DFT results

At the r2SCAN+SOC level, InGa2N2As (space group Imm2) shows a N(E) within ~0.4 eV of E_F of 0.096 states/eV per atom.

At the BEEF-vdW level, lanthanum bismuth oxide (LaBiO₃) (space group Pnma, No. 62) shows a harmonic mean of the directional hole effective masses of 1.287 m0.

At the DFT (PBEsol) level, the (1 0 0) surface plane of scandium gallium oxide (Sc₄Ga₂O) (space group I4/mmm, No. 139) (4.2 Å film) shows a N(E) within ~0.2 eV of E_F of 0.854 states/eV per atom.

According to r2SCAN meta-GGA, a manganese dopant on a chromium site in vanadium molybdenum chromium oxide (VMo₂CrO₆) (space group R3, No. 146) (1 in 4) (remark: doubtful) has a net magnetic moment of the simulation cell (spin only) of 3 μ_B and a maximum spin magnetic moment on a single atom of 2.163 μ_B.

According to HSE06 hybrid DFT, Ta substituting for V in L10 VIr (space group P4/mmm) (1 in 16) has a N(E) within ~0.4 eV of E_F of 0.701 states/eV per atom.

At the DFT (PBEsol) level, dittmarite-type KH₂NiPO₅ (remark: doubtful) shows an average electron effective mass of 7.33 m0.

Measurements on undoped RbZn4As3 (P4/mmm) find a band gap of 0.58 eV (polycrystal, Arrhenius fit of intrinsic resistivity above 595 K). According to r2SCAN+rVV10, neutral fluorine at an interstitial site in rubidium zinc arsenide (RbZn₄As₃) (space group P4/mmm, No. 123) (32-atom cell) has a calculated max. energy gap near E_F of 0.280 eV and a calculated E_gap (HOMO-LUMO) of 0.000 eV.

According to rMS-RPBEl, the (0 0 1) surface plane of hafnium cobalt nitride (Hf₂CoN₂) (space group I4/mmm, No. 139) (5.8 Å film) has a N(E) within ~0.2 eV of E_F of 0.237 states/eV per atom and a maximum spin magnetic moment on a single atom of 0.985 μ_B.

At the r2SCAN meta-GGA level, a neutral Al vacancy in InGa2AlAs4 (space group I-42m) (32-atom cell) shows a calculated max. energy gap near E_F of 0.750 eV and a calculated E_gap (HOMO-LUMO) of 0.000 eV.

At the HSE06 hybrid DFT level, the (0 1 0) surface plane of silver tin selenide (Ag₂SnSe₃) (space group Fdd2, No. 43) (6.4 Å film) shows a calculated E_g^dir of 1.293 eV.

According to HSE06 hybrid DFT, RaMgPH (space group P3m1, No. 156) has an a-axis lattice constant of 4.457 angstrom, a unit-cell edge length c of 5.249 angstrom, a ρ_calc of 5.192 g cm⁻³, an average nearest-neighbour interatomic distance of 2.265 angstrom and an average distance d_avg from P to the 3 nearest atoms of 2.604 angstrom.

According to HISS+SOC, the (010) surface of In2Ga3P4As (space group Cm) (8.0 Å film) has an ionization potential of 5.90 eV.

At the r2SCAN+rVV10 level, indium aluminum antimonide (In₄AlSb₅) (space group I4̄m2, No. 119) shows a mean atomic volume of 33.5 Å3/atom.

According to r2SCAN meta-GGA, Br substituting for Te in CuInSTe (space group Cc) (1 in 8) has an a-axis lattice constant of 8.302 angstrom, a lattice constant b of 8.339 angstrom, a unit-cell edge length c of 7.184 angstrom, an average distance from the dopant site to its 4 nearest neighbors of 2.872 angstrom and a change in cell volume per atom of 0.671 %.

According to r2SCAN meta-GGA, a MnP-type nickel monosilicide(0 0 1) slab (space group Pnma, No. 62) (5.5 Å film) has an average nearest-neighbour interatomic distance of 2.229 angstrom, a distance between the top and bottom atomic planes of the slab of 4.049 angstrom and a minimum atomic pair distance r_min of 2.206 angstrom.

At the DFT (PBEsol) level, Sr₂Au₆Zn₃ intermetallic (space group R3̄c, No. 167) shows a N(E) within ~0.4 eV of E_F of 0.363 states/eV per atom.

At the WC level, a neutral zirconium-on-bismuth antisite (site 2 of 2) in calcium bismuth zirconium oxide (CaBi₂ZrO₆) (space group R3, No. 146) (30-atom cell) shows a net magnetic moment of the simulation cell (spin only) of 1 μ_B.

At the HSE06 hybrid DFT level, BaY3Ru (space group P63/mmc) (remark: doubtful: it includes the strain energy of another functional's geometry) shows a ΔE_f of -0.25 eV atom⁻¹.

At the r2SCAN meta-GGA level, a neutral missing titanium atom (site 1 of 2) in Ti₄InGeC₂ (space group P6̄m2, No. 187) (32-atom cell) shows a mean outward relaxation of the nearest neighbours around the defect of 0.093 angstrom and a displacement d_max of the most displaced host atom of 0.093 angstrom.

When InSe (P-6m2) is measured, the optical gap is 1.9 eV (film, 2 layers, 300 K, photoluminescence). At the r2SCAN+D3(BJ) level, a two-dimensional crystal of ε-indium monoselenide (1 layer) shows a calculated E_g^dir of 2.096 eV.

According to HSE06 hybrid DFT, a neutral iridium-on-cobalt antisite in scandium iridium cobalt boride (ScIrCoB₂) (space group I4̄m2, No. 119) (25-atom cell) has a N(E) within ~0.4 eV of E_F of 0.304 states/eV per atom.

According to r2SCAN+D3(BJ), a sulfur dopant on an oxygen site in La₅B₂N₄O₂ (space group P1̄, No. 2) (1 in 4) has a N(E) within ~0.4 eV of E_F of 0.241 states/eV per atom.

At the DD-PBE0 level, Sr₆AsP₂At₃ (space group C2/m, No. 12) shows a calculated bandgap of 2.42 eV.

Experiment gives undoped ZnSiAs2 (chalcopyrite, I-42d) a band gap of 1.7 eV (300 K, direct). At the HISS level, Nb substituting for Zn in chalcopyrite ZnSiAs2 (space group I-42d) (6.25% Nb) (remark: doubtful) shows a calculated max. energy gap near E_F of 0.799 eV.